Calculated properties

orthorhombic KLi₅O₃ [Pmma]
functional: PBE
average volume per atom: 13.2 Å3/atom

tetragonal PbCu₂O₄ [I4₁/a]
functional: PBE
ΔE_f: -0.68 eV atom⁻¹

hexagonal BaThN₂ [P6₃/mmc]
functional: r2SCANh
average volume per atom: 19.6 Å3/atom

rhombohedral LuIr₃ [R3̄m]
functional: PBE
average volume per atom: 17.5 Å3/atom

monoclinic Au₁₂Se₂S₅ [P2]
functional: r2SCAN+D4
average volume per atom: 25.1 Å3/atom

tetragonal K₃U₄O₁₃ [I4/mmm]
functional: r2SCAN
ρ: 7.02 g/cc
energy above the convex hull of competing phases: 120 meV atom⁻¹
cohesion energy: 6.10 eV atom⁻¹
DOS at E_F: 0.55 per eV per atom

rhombohedral NaEuO₂ [R3̄m]
functional: r2SCAN+rVV10
computed smallest direct band-gap energy E_g,dir: 0.58 eV

RbFeIO6 [C2]
functional: r2SCAN+U
remark: the magnetic order is undecided
total magnetic moment per atom: 0.44 μ_B/atom

hexagonal NaMgP [P6₃/mmc]
functional: HSE06
computed energy band gap: 1.95 eV

trigonal LiCu₃UO₈ [P3m1]
functional: r2SCAN
site magnetic moment (max.): 0.97 Bohr magnetons
magnetization: 0.00 T
magnitude of the spin polarization at the Fermi level: 0.0 %
energy of the lowest non-ferromagnetic order relative to the ferromagnetic state: -11 meV per magnetic atom

trigonal MgFeInTe₄ [P3m1]
functional: HSE06
computed smallest direct band-gap energy E_g,dir: 1.15 eV

tetragonal TlBi₂O₄I [P4/mmm]
functional: HSE06
computed smallest direct band-gap energy E_g,dir: 2.69 eV

tetragonal LiBF₄ [I4̄2m]
functional: r2SCAN+rVV10
modulus of rigidity: 19 GPa
Young's modulus: 48 GPa

LiCoPO4 [Cc]
functional: r2SCAN+U
computed smallest direct band-gap energy E_g,dir: 4.12 eV
lab value: LiCoPO4 (Pnma): optical gap 4.6 eV (powder, main absorption edge in diffuse reflectance)

hexagonal CsScBr₃ [P6₃/mmc]
functional: HSE06
computed energy band gap: 1.27 eV

Rb2TiSb2S6 [R-3]
functional: HSE06
computed energy band gap: 1.79 eV

trigonal KBaYCl₆ [P3̄1c]
functional: PBE
total magnetic moment per atom: 0.00 μ_B/atom

monoclinic Y₆Bi₂Se₅S₇ [Pm]
functional: HSE06
computed energy band gap: 2.24 eV

monoclinic Mn(OH)₃ [Cc]
functional: r2SCAN+U+rVV10
site magnetic moment (max.): 3.40 Bohr magnetons
magnetization: 0.90 T
energy of the lowest non-ferromagnetic order relative to the ferromagnetic state: 18 meV per magnetic atom

Sr2VH6 [P-3m1]
functional: PBE
total magnetic moment per atom: 0.00 μ_B/atom

9R-BaGeO₃
functional: r2SCAN
ρ: 6.53 g/cc
lab value: BaGeO3 (hexagonal): density 4.73 g/cm³

monoclinic BaP₂ [C2/c]
functional: r2SCAN+rVV10
total magnetic moment per atom: 0.00 μ_B/atom

Sr2MgN2 [I4/mmm]
functional: r2SCAN
ΔE_f: -0.64 eV atom⁻¹

rhombohedral Dy₃Mg₆Ge₅ [R3̄m]
functional: r2SCAN
ρ: 5.39 g/cc
energy above the convex hull of competing phases: 50 meV atom⁻¹
DOS at E_F: 0.23 per eV per atom

T′-La₂CuO₄
functional: r2SCAN
computed smallest direct band-gap energy E_g,dir: 0.74 eV

Eu(HF2)F [P4/nmm]
functional: r2SCAN+U, with Eu²⁺ and U = 5 eV
lowest-lying empty 4f level position calculated with r2SCAN + Hubbard U: 15.6 eV
position of the highest occupied 4f level (r2SCAN+U): 4.8 eV

tetragonal Li₂NiTiO₄ [I4/mmm], nonmagnetic calculation
functional: r2SCAN+U
ρ: 4.63 g/cc
DOS at E_F: 0.221 per eV per atom

SrAu3Ga2 [P6/mmm]
functional: r2SCAN
total magnetic moment per atom: 0.00 μ_B/atom

Pd4AuIn6 [P4/mmm]
functional: PBE
ΔE_f: -0.40 eV atom⁻¹

trigonal SrMg₂P₂ [P3̄m1]
functional: LAK
average volume per atom: 23.3 Å3/atom

tetragonal Cs₂PbBr₂Cl₄ [I4/mmm]
functional: DD-r2SCANH with spin-orbit coupling
bandgap difference (lowest direct − fundamental, DD-r2SCANH): 0.00 eV

hexagonal Rb3Sb [P63/mmc]
functional: HSEsol
computed smallest direct band-gap energy E_g,dir: 0.73 eV
computed band gap including spin-orbit coupling: 0.55 eV
ρ: 3.32 g/cc
energy above the convex hull of competing phases: -69 meV atom⁻¹
lab value: Rb3Sb (cubic): density 3.64 g/cm³ (X-ray density); Rb3Sb (cubic, Li3Bi type, Fm-3m): band gap 1.0 eV (p-type)